At the r2SCAN+D3(BJ) level, GeBiSe₃ (P3̄1m) shows a volume of 28.0 Å³ per atom.
At the DFT (r2SCAN) level, NbIrCuAl (F-43m) (remark: without LO-TO splitting) shows a highest Γ-point phonon frequency of 285 1/cm.
According to MS2, InAlPAs (R3m) (-0.5% biaxial strain in the (0001) plane) has a volume of 24.0 Å³ per atom.
According to WC, CsRbZn₂I₆ (Cm) has a theoretical band-gap energy of 3.03 eV.
According to revPBE0, MgScIrGe (F-43m) has a theoretical band-gap energy of 1.56 eV.
According to DFT-PBEsol, CaYSi₂ (Amm2) has a lowest zone-center optical phonon frequency (negative if imaginary) of 155.8 1/cm, a λ of 0.292 and an electron mean free path at 300 K of 6.345 nm.
At the rVV10 level, palladium(IV) oxide (PdO₂) (R3̄m) (remark: without LO-TO splitting) shows a highest Γ-point phonon frequency of 548 1/cm.
At the DFT-PBEsol level, Mg2ZnCdSe4 (Cm) shows a hole effective mass (harmonic mean over directions) of 0.365 m0, a Hill shear modulus of 17.30 GPa, an isotropic Young's modulus in the Voigt–Reuss–Hill (VRH) scheme of 46.73 GPa, a highest phonon frequency at q = 0 for the cell used in the calculation of 293.2 1/cm, an energy of mixing ΔE_mix (reference states: MgCdSe₂ and MgZnSe₂, both in space group Cm) of 5.401 meV atom⁻¹ and an isotropic Poisson ratio (VRH) of 0.350.
According to hybrid DFT (HSE06), CGe₂Si₅ (I4̄2m) (+1.5% shear strain between [110] and [001]) has a lowest zone-center optical phonon frequency (negative if imaginary) of 155.4 1/cm.
According to DFT (LDA), NiCu₂Al₄ (I4/mmm) has a volume of 13.4 Å³ per atom.
According to AM05, LuScNb2O8 (Cm) (remark: doubtful) has a hole effective mass (harmonic mean over directions) of 4.020 m0.
At the sX-LDA level, SnHgSe₂ (P6₃mc) shows a theoretical lowest direct bandgap of 0.673 eV and a hole effective mass (harmonic mean over directions) of 0.413 m0.
According to r2SCAN+D3(BJ), 1T-stannic selenide (at 2 GPa) has a lowest zone-center optical phonon frequency (negative if imaginary) of 132.5 1/cm, a mean κ_lat (T = 300 K) of 7.518 W/m-K, a κ_L perpendicular to c at 300 K of 10.03 W/m-K and a κ_l,avg (300 K, no isotope scattering) of 7.688 W/m-K. Measurements on SnSe2 (P-3m1) at ambient pressure find a thermal conductivity of 6.9 W/(m K) (single crystal, in the basal plane, 300 K, laser flash).
At the hybrid DFT (HSE06) level, PbNb₂GaSb₂ (P4̄m2) shows an electronic density of states near the Fermi level (within about 0.2 eV) of 0.309 states/eV per atom, a Hill shear modulus of 82.73 GPa, an isotropic Young's modulus in the Voigt–Reuss–Hill (VRH) scheme of 203.0 GPa, a stiffness matrix element C11 of 204.8 GPa, a stiffness matrix element C12 of 100.1 GPa and a stiffness matrix element C13 of 57.13 GPa.
According to SevenNet-0 (machine-learned potential), potassium hexafluororuthenate(V) (KRuF₆) (P312) has a Hill shear modulus of 3.92 GPa, an isotropic Young's modulus in the Voigt–Reuss–Hill (VRH) scheme of 10.48 GPa, a stiffness matrix element C11 of 12.34 GPa, a stiffness matrix element C12 of 7.69 GPa, a stiffness matrix element C13 of 10.66 GPa and a stiffness matrix element C33 of 21.28 GPa.
At the hybrid DFT (HSE06) level, Mo₅Cu (P4/mmm) shows a theoretical band-gap energy of 0.00 eV.